Calculated properties

(SO₂)(Cl₂)₂ (Fdd2); r2SCAN+D4; average volume per atom: 25 Å3/atom
rubidium ferrite (R-3c); r2SCAN+U; average volume per atom: 17 Å3/atom; vs expt.: RbFeO2 (Pbca): volume = 16.86 Å³/atom (298 K, diffraction)
Pb₂Ti₄O₉F₂ (C2/m); DFT-r2SCAN; average volume per atom: 12 Å3/atom
LaYMgHfO₆ (P2₁); DFT-r2SCAN; average volume per atom: 13 Å3/atom
Y₂HfOs₆ (R-3m); DFT-PBE; average volume per atom: 18 Å3/atom
Ra2AuBi (Fm-3m); r2SCAN+rVV10; average volume per atom: 38 Å3/atom
Ti₆PdAg₂ (I4/mmm); DFT-r2SCAN; average volume per atom: 17 Å3/atom
CaSiP (Cmcm); DFT-r2SCAN; average volume per atom: 23 Å3/atom
KAg3F4 (Pm-3m); DFT-r2SCAN; average volume per atom: 16 Å3/atom
Rb₂AgFeCl₆ (C2/m); r2SCAN+U+rVV10; average volume per atom: 26 Å3/atom
LiMgPtSb (F-43m); DFT-PBE; average volume per atom: 18 Å3/atom
cubic zirconium trialuminide; DFT-r2SCAN; average volume per atom: 17 Å3/atom; vs expt.: ZrAl3 (I4/mmm): volume = 17.26 Å³/atom (diffraction)
CaFe₂OS₂ (Pmmn); DFT-r2SCAN; average volume per atom: 18 Å3/atom
Li₂(BF₄)F (I4₁/amd); DFT-PBE; average volume per atom: 11 Å3/atom
Nd2MgTe4 (Fd-3m); DFT-PBE; average volume per atom: 38 Å3/atom
K₂NiSb₂ (Cmcm); DFT-PBE; average volume per atom: 32 Å3/atom
NiIr₂ (P4/mmm); DFT-r2SCAN; average volume per atom: 13 Å3/atom
K₂LiTlBi₂ (Ibam); DFT-r2SCAN; average volume per atom: 35 Å3/atom
Th6AuGe2 (I4/mcm); DFT-r2SCAN; average volume per atom: 28 Å3/atom
cesium orthovanadate (I-42m); DFT-PBE; average volume per atom: 25 Å3/atom
YAl₂As (P4/mmm); DFT-r2SCAN; average volume per atom: 21 Å3/atom
RbTlS₂ (I4/mcm); r2SCAN+rVV10; average volume per atom: 27 Å3/atom
BaCu₂PdO₄ (P4/mmm); DFT-r2SCAN; average volume per atom: 15 Å3/atom
scheelite-type lead tungstate; DFT-r2SCAN; average volume per atom: 15 Å3/atom; vs expt.: volume = 14.91 Å³/atom (diffraction)